Computed values

With MACE-MPA-0 (machine-learned potential), we obtain for cubic Co1 Mo1 Ti1 V1 [F4̄3m, #216] a minimum optical phonon frequency ω_min at the Γ point (imaginary modes negative) of 159.6 cm-1.
Experimentally, B1 Co2 (I4/mcm) has a band gap of 0 eV (a metal, no gap). Calculations on monoclinic B1 Co2 [C2/m, #12] with r²SCAN yield a calculated band gap of 0.00 eV.
Calculations on orthorhombic Rh1 Ta1 [Cmcm, #63] with r2SCAN+rVV10 yield a cell volume per atom of 15.9 Å³ per atom.
Experimentally, Cu2 In1 (η, P63/mmc) has a formation enthalpy of -24 kJ/mol. With PET-OMat-S (machine-learned potential), we obtain for tetragonal Cu2 In1 [P4/nmm, #129] a formation energy from the elements of 0.05 eV per atom.
Calculations on monoclinic Ba3 S8 Sn2 Sr1 [C2, #5] with HISS yield a calculated band gap of 4.18 eV.
Calculations on trigonal Al3 Cu1 Rh2 [P3m1, #156] with r²SCAN yield a phonon-limited basal-plane resistivity at 300 K of 15.84 micro-ohm cm, a phonon-limited resistivity along the c axis at 300 K of 59.60 micro-ohm cm, an electron-phonon coupling constant λ of 0.372 and a 300 K electron mean free path of 6.477 nm.
With GGA-PBEsol, we obtain for TiSi3C4 [P3m1] an electron effective mass m* of 1.03 m_e.
With r²SCAN, we obtain for AlGa3Te6 [P1] (remark: doubtful) a mean high-frequency relative permittivity of 8.629 and a long-wavelength refractive index n∞ averaged over polarisation directions of 2.938.
In the lab, unstrained NiMn (Pm-3m) shows a volume of 13.23 Å³/atom (diffraction). With MACE-MPA-0 (machine-learned potential), we obtain for CsCl-type NiMn (+3% [111] uniaxial strain) a cell volume per atom of 12.9 Å³ per atom.
Calculations on Hg3ZnSeTe3 [Pmm2] (+0.8% biaxial strain in the (001) plane) with HSE06 yield a calculated band gap of 0.31 eV.
Experimentally, Ge1 S1 (amorphous) has a density of 3.31 g/cm³ (red-brown form, specific gravity). With rVV10, we obtain for monoclinic Ge1 S1 [P2₁/m, #11] a mass density of 3.508 g/cm³, an average nearest-neighbour interatomic distance of 2.285 Å and a mean bond length at the Ge site for 4-fold coordination of 2.421 Å.
Calculations on tetragonal Cd1 S3 Zn2 [I4̄m2, #119] with GGA-PBEsol yield a calculated minimum direct band gap of 1.562 eV.
With GGA-PBEsol, we obtain for Ti3AuN [Pm-3m] (+2% biaxial strain in the (001) plane) a cell volume per atom of 14.0 Å³ per atom.
Calculations on TaMo6 [R-3m] (-2% biaxial strain in the (0001) plane) with r²SCAN yield a (0001) out-of-plane strain of 2.147 %.
Calculations on orthorhombic Br4 Cs1 In3 [Cmmm, #65] with rev-vdW-DF2 (remark: doubtful) yield a harmonic average of the effective mass of holes over crystal directions of 0.360 m_e.
Calculations on YGa2Si2 [C2/m] with GGA-PBEsol (remark: doubtful) yield a c of 5.981 Å.